{"compound": "β-magnesium molybdate", "space_group": "C2/m", "method": "r²SCAN0", "calculated band gap [eV]": 6.5, "expt.": "optical gap = 4.97 eV (the energy at which the edge's Urbach tails converge, from 100 to 500 K, by optical absorption, on a single crystal)"}
{"compound": "Bi₄La₂Zn", "space_group": "P4̄m2", "method": "r²SCAN+rVV10", "calculated band gap [eV]": 0.0}